First-principles data

Measurements on C2H5N3O3 (Cc) find a volume of 8.42 Å³/atom (77 K, diffraction). We ran HSE06+D3 on C2H5N3O3 [Cc] and found that its cell volume per atom is 8.3 Å³ per atom.